ordered Cd$_{0.4}$Zn$_{0.6}$O [P2$_{1}$] was studied in DFT (r2SCAN), where its density equals 6.21 g/cm³, its energy above competing phases equals 37 meV/atom and its cohesive energy equals 3.52 eV/atom. CuPtO2 [I4122] was studied in r2SCAN+U, where its net magnetic moment equals 0.00 μB/atom. Ge1 Ti5 [P2$_{1}$/m] was studied in DFT (r2SCAN), where its formation energy equals -0.27 eV/atom. Experimentally, Al1 C1 O1 Sc1 (R-3m) has a volume of 11.55 Å³/atom (293 K, diffraction). Al1 C1 O1 Sc1 [R$\bar{3}$m] was studied in r2SCAN+rVV10, where its volume equals 11.5 Å³/atom. Within r2SCAN+rVV10, C1 Cu1 F6 [P2$_{1}$] is found to have a formation energy of -1.95 eV/atom. Within a learned potential, quasi-harmonic to first order, on a structure that the potential relaxed and DFT didn't, trirutile-type Al$_{2}$TeO$_{6}$ is found to have a mean linear thermal expansion at 300 K by a learned potential of 4.3 10⁻⁶/K, a mean linear thermal expansion from 300 to 1000 K by a learned potential of 6.1 10⁻⁶/K, a mean Grüneisen parameter at 300 K by a learned potential of 1.05, a thermal pressure coefficient at 300 K by a learned potential of 2.94 MPa/K, a thermal expansion along a at 300 K by a learned potential of 4.6 10⁻⁶/K and a thermal expansion along b at 300 K by a learned potential of 4.6 10⁻⁶/K. Bi3 Cu1 Sn2 [P3] was studied in r2SCAN+rVV10, where its density equals 8.26 g/cm³, its energy above competing phases equals 42 meV/atom, its cohesive energy equals 3.08 eV/atom and its states at Fermi level equals 0.13 per eV per atom. Au5 Mn1 Pd3 [Imm2] was studied in DFT (r2SCAN), where its formation energy equals -0.22 eV/atom. Al2 Mg1 Se4 [Cmmm] was studied in r2SCAN+rVV10, where its volume equals 23.3 Å³/atom. Nb4 S8 Sb1 [Pmma] was studied in r2SCAN+rVV10, where its volume equals 20.4 Å³/atom. Within r2SCANh, Cs1 I1 O3 [P2$_{1}$/m] is found to have a net magnetic moment of 0.00 μB/atom. Within DFT-PBEsol, Fe8 Nb3 Zr1 [P3m1] (remark: the magnetic order is undecided) is found to have a net magnetic moment of 0.15 μB/atom. Within r2SCAN+rVV10, Nb2 O6 Se1 [P2$_{1}$] is found to have a volume of 14.0 Å³/atom. Within hybrid DFT (HSE06), Cr1 Mg1 Ni4 O7 [C2/m] is found to have a formation energy of -1.74 eV/atom. Within DFT (r2SCAN), Mg3 N3 Sc1 [P$\bar{3}$1m] is found to have a net magnetic moment of 0.00 μB/atom. Ge1 La1 Li1 [F$\bar{4}$3m] (non-spin-polarized) was studied in DFT (r2SCAN), where its shear modulus equals 27.1 GPa and its Young's modulus equals 69.8 GPa. I6 In1 Ni1 Tl1 [C2/c] was studied in r2SCAN+U, where its net magnetic moment equals 0.00 μB/atom. In experiments on Mg1 Se1 (rock-salt, Fm-3m), the electronic permittivity is 5.95. Within DFT (r2SCAN), Mg1 Se1 [P4/nmm] is found to have an electronic permittivity by r2SCAN of 4.69. Within r2SCAN+rVV10, Mo1 Se1 [Pnma] is found to have a net magnetic moment of 0.00 μB/atom. ordered Co$_{2}$Ge$_{0.5}$Si$_{0.5}$ [Pbam] was studied in DFT-PBEsol, where its bulk modulus equals 230 GPa. In the lab, Al4 Ba6 O15 Y2 (phase not stated) shows a shear modulus of 52.9 GPa (ceramic) and a Young's modulus of 132.7 GPa (ceramic). Within DFT (r2SCAN), Al4 Ba6 O15 Y2 [C2] is found to have a shear modulus of 60 GPa and a Young's modulus of 150 GPa. Within r2SCAN+U, Eu1 O4 Pr1 Ti1 [Pca2$_{1}$] is found to have a volume of 14.4 Å³/atom. Within r2SCAN+U, LaMoO4 [P4/nmm] is found to have a shear modulus of 45 GPa and a Young's modulus of 102 GPa. In experiments on C2 Mo3 (complex hexagonal, P63/mmc), the superconducting temperature is 8 K (transition midpoint). C2 Mo3 [R$\bar{3}$c] was studied in anisotropic Eliashberg theory in r2SCAN, where its superconducting temperature by anisotropic Eliashberg theory in r2SCAN equals 25.5 K.